According to r²SCAN, NiAgIn<sub>4</sub> (space group P4/nbm, no. 125) has a computed band gap E<sub>g</sub> of 0.0 eV. According to r²SCAN, Mn<sub>12</sub>Fe<sub>17</sub> (space group I-43m, no. 217) has an average volume per atom of 12 Å³/atom. At the HSE level, BaSn<sub>3</sub>O<sub>4</sub> (space group P-3, no. 147) shows a computed minimum direct energy gap of 2.79 eV and a bandgap calculated with spin–orbit coupling (SOC) of 2.66 eV. At the r2SCAN+rVV10 level, YTiP (space group P4/nmm, no. 129) shows a rigidity modulus of 72 GPa and a Young's modulus E of 177 GPa. According to r²SCAN, Cu<sub>3</sub>GeP<sub>7</sub> (space group P2<sub>1</sub>/m, no. 11) has an average volume per atom of 17 Å³/atom. At the GGA-PBEsol level, the (010) surface of PtGe2 (space group Pnnm) shows a work function Φ of 4.6 eV. At the r²SCAN level, Ni<sub>i</sub> in Zr<sub>5</sub>Al<sub>3</sub>C (space group P6<sub>3</sub>/mcm, no. 193) shows an E<sub>bind</sub> (single Ni interstitial) of -0.40 eV, an effective volume of one added nickel atom of 11.2 Å³ and a net cell magnetic moment change ΔM for one added Ni atom of 0.00 μB. At the r²SCAN level, the (001) surface of stannite Cu2ZnSiTe4 (space group I-42m) shows a valence band maximum below the vacuum level of 4.7 eV. At the r2SCAN+rVV10 level, Ga<sub>3</sub>SiCN<sub>3</sub> (space group Pmn2<sub>1</sub>, no. 31) shows a compression modulus of 208 GPa. At the r²SCAN level, SrFe2AsP (space group I4mm) shows a compression modulus of 63 GPa. According to HSE, pyrochlore neodymium zirconate (remark: 4f levels left out) has a computed minimum direct energy gap of 5.14 eV and a bandgap calculated with spin–orbit coupling (SOC) of 5.09 eV. According to r²SCAN, hexagonal Li2O2 (space group P63/mmc) has a magnetic moment of 0.0 μB/atom. At the r2SCAN+rVV10 level, Cu2MnSiSe4 (space group Pmn21) shows an average volume per atom of 21 Å³/atom. At the r2SCAN+rVV10 level, beta′-CuZn (no spin) shows an average volume per atom of 12 Å³/atom. As measured, CuZn (Pm-3m) has a volume of 12.77 Å³/atom (diffraction). At the r²SCAN level, Er<sub>4</sub>P<sub>3</sub>Te (space group P6<sub>3</sub>/mmc, no. 194) shows a formation enthalpy of -1.8 eV/atom. At the r2SCAN+rVV10 level, KFeAs2O7 (space group P-1) shows a formation enthalpy of -1.6 eV/atom.